Computed values

1. alpha-silicon nitride, S on the N site (SN) (site 3 of 4), 1 in 16: DFT (PBE) computed widest DOS gap near the Fermi level EF 2.346 eV, computed ε(lowest unoccupied) − ε(highest occupied) 0.564 eV [experiment: undoped Si3N4 (P31c): optical gap = 5.6 eV (powder, diffuse reflectance edge)]
2. ordered Sb2Se1.5Te1.5, S on the Te site (STe) (site 3 of 3) in a sheet, 1 in 6: HSE06@PBE computed widest DOS gap near the Fermi level EF 0.820 eV, computed ε(lowest unoccupied) − ε(highest occupied) 0.820 eV